Computed values

Within HSE06, CsSbO(OH)4 in I-4 is found to have a theoretical bandgap of 4.91 eV.
Within r²SCAN, KNaMgGeO4 in Pc is found to have a calculated density of 3.21 g cm⁻³, a ΔE vs. competing phases of 13 meV per atom and a cohesive energy of 4.55 eV per atom.
Sr2As in R-3m was studied in r²SCAN, where its lowest principal value of ρ_e-ph at 300 K from the r2SCAN functional equals 43.58 micro-ohm cm, its ratio of the largest to the smallest principal resistivity calculated with r2SCAN equals 5.79, its r2SCAN electron-phonon resistivity at 77 K in the Ziman approximation equals 13.21 micro-ohm cm, its temperature coefficient of the phonon-limited resistivity at 300 K in r2SCAN equals 0.342 % per K, its electron transport lifetime τ_tr at 300 K (Drude model, r2SCAN) equals 19.6 fs and its r2SCAN plasma frequency equals 2.04 eV.
the La-Mg-Ga compound LaMg2Ga2 in I4/mmm was studied in PBEsol, where its formation energy from the elements equals -0.46 eV per atom.
Within r²SCAN, RbLi2Re3O12 (rubidium lithium rhenium oxide) in P213 (treated as non-magnetic) is found to have a theoretical E_g^dir of 4.73 eV.
Li2CoRhO4 (lithium cobalt rhodium oxide) in R-3m was studied in r2SCAN+rVV10, where its V/N equals 8.6 Å^3/atom.
Within r2SCAN+rVV10, La3Ir2C2Br2 in Immm is found to have a calculated density of 8.11 g cm⁻³, a ΔE vs. competing phases of 67 meV per atom, a cohesive energy of 6.22 eV per atom and a Fermi-level density of states of 0.35 per eV per atom.
Within PBEsol, Ti2AlSb3 (titanium aluminum antimonide) in P-4m2 is found to have a product λ⟨ω²⟩ of EPC constant and mean square phonon frequency of 128 meV² and an ω_log of 17.2 meV.
AgGaGeSe4 in I-4 was studied in r²SCAN (remark: without LO-TO splitting), where its highest optical phonon frequency at Γ equals 300 cm^-1.
Within r²SCAN, La4Nb3O12(AsO4) in P-4 is found to have a highest Γ-point phonon frequency without LO–TO splitting of 817 cm^-1, a position of the strongest Raman peak between 700 and 1400 cm⁻¹ of 817 cm^-1, a Raman efficiency of the most intense line between 700 and 1400 cm⁻¹ of 192.7 10⁻⁹ per cm and steradian, a Raman efficiency summed over all non-longitudinal modes between 700 and 1400 cm⁻¹ of 294.3 10⁻⁹ per cm and steradian and an area of the dominant Raman band in the 700–1400 cm⁻¹ window normalised to the whole-spectrum area of 19 %.
Experimentally, MoO3 (Pnma) has a band gap of 2.8 eV (powder, diffuse reflectance). molybdenum trioxide in P31c was studied in DD-r2SCANH with spin-orbit coupling, where its theoretical bandgap equals 4.22 eV.
the K-Li-Zn-Bi compound KLiZn2Bi2 in P-3m1 (temperature: 300) was studied in scattering in proportion to the density of states in r2SCAN with spin-orbit coupling, where its thermopower of the undoped material at 300 K with DOS-proportional scattering equals 22 μV/K.
ZrBe2 in P63/mmc was studied in PBEsol, where its theoretical bandgap equals 0.00 eV.
Within r²SCAN, TiMoRu2As2 in R3m is found to have a V/N of 16.7 Å^3/atom.
Within r²SCAN, YZrSi (yttrium zirconium silicide) in P4/nmm is found to have a V/N of 22.9 Å^3/atom.
CaAs2O6 in P-31m was studied in r²SCAN, where its theoretical bandgap equals 4.40 eV.
Within rev-vdW-DF2, Li2(BH4)Cl in I41/a is found to have a calculated density of 1.40 g cm⁻³ and a ΔE vs. competing phases of 25 meV per atom.
LiIr2Ge in Fm-3m was studied in PBEsol, quasi-harmonic to first order, where its direction-averaged linear CTE at 300 K from PBEsol equals 8.7 ×10⁻⁶ K⁻¹, its average linear thermal expansion coefficient from 300 to 1000 K calculated with PBEsol equals 9.4 ×10⁻⁶ K⁻¹, its PBEsol Grüneisen parameter γ at 300 K equals 2.03 and its PBEsol thermal pressure coefficient at 300 K equals 5.86 MPa/K.
Within a learned potential, Reuss's bound at 300 K, on a structure that the potential relaxed and DFT didn't, Pd3Ga in I4/mcm is found to have a Reuss bulk modulus at 300 K from a machine-learning interatomic potential of 167.8 GPa.
Within vdW-DF3-opt2, La2OsI2 in R-3m is found to have a V/N of 34.2 Å^3/atom.
Within HSE06+D3, gallium selenide in P-3m1 is found to have a total magnetic moment per atom of 0.00 μB/atom.
Within PBEsol, the Zr-Cd-In compound ZrCdIn2 in P4/mmm is found to have a formation energy from the elements of -0.31 eV per atom.
Within r2SCAN+rVV10, Na3Cu4S4 (sodium copper sulfide) in P2/m is found to have a calculated density of 3.95 g cm⁻³, a ΔE vs. competing phases of 6 meV per atom, a cohesive energy of 3.67 eV per atom and a Fermi-level density of states of 0.32 per eV per atom.
Within Boltzmann equation in PET-MAD, on a structure that the potential relaxed and DFT didn't, alpha-quartz BeF2 in P3121 (temperature: 300) is found to have a coherence (tunnelling) conductivity normalised to total κ_L at 300 K (BTE, MLIP force constants) of 18 %, a 4-phonon scattering normalised by total scattering for heat-transporting modes at 300 K (phonon Boltzmann equation, MLFF) of 19 % and a phonon MFP at 50% of cumulative κ_L at 300 K from the Boltzmann transport equation with an MLIP of 2.6 nm.